## Ge3Si7 (space group Imm2)
Tersoff (force field) results
average volume per atom: 21 A^3/atom

## TaHf2Si3C6 (space group P3m1)
PET-MAD-S 1.6 (machine-learned potential) results
remark: without LO-TO splitting
maximum zone-center phonon frequency (no LO-TO splitting): 851 cm-1

## Zn2GaIn3O8 (space group R-3m), -2.4% biaxial strain in the (0001) plane
DFT-PBEsol results
calculated energy band gap: 1.5 eV

## BaCd2P2 (space group P-3m1), -2.4% biaxial strain in the (0001) plane
DFT-PBE results
unit-cell edge length a: 4.344 Å
c-axis lattice parameter: 7.720 Å
density ρ: 5.582 g/cm^3
average nearest-neighbor distance: 2.757 Å
distance from barium to the closest atom in its first coordination shell: 3.237 Å
longest Ba bond length in the first coordination shell: 3.237 Å
measured: unstrained BaCd2P2 (P-3m1): a = 4.402 Å (powder, Guinier X-ray diffraction)

## Y2Bi2Se3Te3 (space group Cm)
PBE+D3(BJ) results
average electron effective mass: 0.22 m_e

## TiHfO4 (space group Cmmm), +1.6% biaxial strain in the (001) plane, other dimensions held
GLLB-SC results
average electron effective mass: 1.24 m_e

## hexagonal zinc selenide, -1.5% biaxial strain in the (0001) plane
Stillinger-Weber (force field) results
energy relative to the unstrained structure: 3.638 meV/atom
direction-averaged in-plane stress σ_ip (positive for tension): -1.712 GPa

## Cd3HgS4 (space group P3m1), +1% uniaxial strain along [11-20]
Stillinger-Weber (force field) results
average volume per atom: 25 A^3/atom

## TiHfC2 (space group P3m1)
r²SCAN+rVV10 results
average volume per atom: 13 A^3/atom

## TiVO4 (space group P21/c), -2.4% uniaxial strain along [100]
DFT-PBE results
magnetic moment: 0.2 μ_B/atom

## Hf3ZrSi4S4 (space group I4mm)
DFT-PBE results
unit-cell edge length a: 4.993 Å
c-axis lattice parameter: 16.24 Å
density ρ: 7.114 g/cm^3
average nearest-neighbor distance: 2.603 Å
distance from sulfur to the closest atom in its first coordination shell: 2.653 Å
longest S bond length in the first coordination shell: 3.177 Å

## BaFBr (space group P4/nmm), on the lattice of SrFBr
DFT-PBEsol results
remark: without LO-TO splitting
maximum zone-center phonon frequency (no LO-TO splitting): 321 cm-1

## B2NP (space group P3m1)
DFT-PBE results
remark: without LO-TO splitting
maximum zone-center phonon frequency (no LO-TO splitting): 953 cm-1

## HfMoO5 (space group Pm), -3% uniaxial strain along [100]
DFT-PBE results
remark: doubtful
average electron effective mass: 1.14 m_e

## HfZrSi2O8 (space group Amm2)
PBE+D3(BJ) results
directionally averaged hole effective mass (harmonic mean): 1.409 m_e

## Sr2CaWO6 (space group Pmmn)
MACE-MPA-0 (machine-learned potential) results
average volume per atom: 15 A^3/atom
measured: Sr2CaWO6 (P21/c): volume 13.84 Å³/atom (293 K, diffraction)